Computed values

ZnInGaO4 [R3m] by r²SCAN+rVV10 => theoretical density 6.45 g/cm3, energy above the convex hull of competing phases 24 meV atom⁻¹, atomization energy per atom 4.61 eV/atom [experiment: ZnInGaO4 (amorphous): density 5.9 g/cm³ (film, X-ray reflectivity)]
Ti8Al4CN3(10-12) [P-3m1] by DFT-r2SCAN => surface energy σ 2.1 J/m2
Zn2SiS4 [I-4] by DFT-r2SCAN => V/N 20 Å^3/atom
Sc2Mg3Co(001) [P4/mmm] by DFT-r2SCAN (remark: on the first side of (001), next to Mg) => DFT-r2SCAN reaction barrier for CH4 dissociation starting from the free molecule and clean surface 1.797 eV, r2SCAN TS energy for CH4 dissociation relative to the gas-phase molecule and clean surface 1.80 eV
serpentine Ni3Ge2O5(OH)4 [P31m] by r²SCAN+U+rVV10 => modulus of rigidity 27 GPa, Young's modulus E 72 GPa
Sc2CoIr5B2(001) [P4/mbm] by DFT-r2SCAN => surface energy σ 2.7 J/m2
TlAgS [Pnma] by DD-r²SCANH with spin-orbit coupling => energy by which the lowest direct gap exceeds the band gap with the DD-r2SCANH functional 0.00 eV
TiGa2(114) [I4_1/amd] by DFT-r2SCAN => surface energy σ 1.4 J/m2
AuGa24B7N32 [P1] by DFT-r2SCAN => enthalpy of formation -0.5 eV/atom
Ta2S [P4/nmm] by optB86b-vdW => V/N 17 Å^3/atom [experiment: Ta2S (Pbcm): volume 17.35 Å³/atom (diffraction)]
Zr5Sb3N [P6_3/mcm] by DFT-r2SCAN => V/N 20 Å^3/atom
LaGd2Ni9(10-10) [R-3m] by DFT-r2SCAN => surface energy σ 1.7 J/m2
Pd4B [C2/c] by DFT-r2SCAN => bulk modulus B0 170 GPa
chalcopyrite BeSnAs2 by optB86b-vdW => theoretical density 5.17 g/cm3, energy above the convex hull of competing phases -51 meV atom⁻¹
Rb3GaSb2(011) [Ibam] by r²SCAN+rVV10 => surface energy σ 0.3 J/m2
Ta18IrGe11 [C2], no spin by DFT-r2SCAN => enthalpy of formation -0.4 eV/atom
Ca [Im-3m] by r²SCAN+rVV10 => theoretical density 1.55 g/cm3, energy above the convex hull of competing phases 16 meV atom⁻¹, atomization energy per atom 2.20 eV/atom, electronic density of states at the Fermi level N(EF) 1.53 per eV per atom [experiment: density 1.483 g/cm³ (bcc, 773 K, X-ray); Ca (Fm-3m): cohesive energy 178 kJ/mol]
NbWSi [Pnma] by DFT-r2SCAN => mean formation energy of a set of vacancies 1.58 eV
BiInSe3 [R3m] by the RPA on parting layers (on PBEsol's orbitals, with rev-vdW-DF2's spacing and relaxation) => RPA interlayer binding energy 19.2 meV/Å²
FeSbSe [P21/c] by DD-r²SCANH with spin-orbit coupling => theoretical band gap Eg 0.9 eV
Li8Hg(101) [I4/mmm] by DFT-r2SCAN => workfunction 2.9 eV
Sc2Ir3Al(10-10) [P-3m1] by DFT-r2SCAN => surface energy σ 2.3 J/m2
TcNi2(013) [Immm], nonmagnetic calculation by DFT-r2SCAN => surface energy σ 2.6 J/m2
Nd3GaO6 [Cmc2_1] by DFT-HSE06 (remark: 4f levels left out) => theoretical minimum direct band gap 5.48 eV, theoretical band gap with SOC 5.30 eV
Ag2BeSnS4 [I-42m] by r²SCAN+rVV10 => hydrogenic donor ionization energy ED 34.2 meV, orbit radius of a donor electron in the hydrogenic model 22.4 Å, static relative permittivity εr screening a point charge 9.3
Ca3Cu4Sn4 [Immm], (121) surface by DFT-r2SCAN => workfunction 3.9 eV
Y2Cu2Ge3 [Cmcm] by DFT-r2SCAN => magnetic moment per atom 0.0 Bohr magnetons per atom
Ta2VC2 [R-3m], dilute As solute by DFT-r2SCAN => heat of solution of arsenic on the carbon sublattice 2.61 eV, solution energy of As on the C site at saturation 3.40 eV, relaxation volume of As on the C site 12.2 Å^3
V2AlB6 [P6/mmm] by a learned potential, on slabs that it relaxed and DFT didn't => area-weighted surface energy of the Wulff shape (MLIP-relaxed slabs, no DFT relaxation) 2.33 J/m2, percentage area of the dominant form in the equilibrium habit, from slabs optimised with a machine-learned interatomic potential and not DFT 50 %, Wulff shape flatness (MLIP-relaxed slabs, no DFT relaxation) 1.759, equilibrium crystal shape (ECS) elongation from MLFF-relaxed slabs without DFT relaxation 1, sphericity of the equilibrium crystal shape from slabs relaxed with a machine-learning potential rather than DFT 0.89
Zn4MnTe4S [I-4] by r²SCAN+rVV10 => equilibrium crystal shape (ECS) elongation 1.03, Wulff shape flatness 1, dominant facet family's share of the equilibrium crystal shape (ECS) area 64 %, weighted surface energy of the Wulff shape 0.48 J/m2, formation energy of a 5 nm nanoparticle -0.486 eV/atom, particle sphericity from the Wulff construction 0.91
TbHg2 [P6/mmm] by r²SCAN+D4 => V/N 24 Å^3/atom
kesterite Cu2ZnSiS4(101) by DFT-r2SCAN => surface energy σ 0.5 J/m2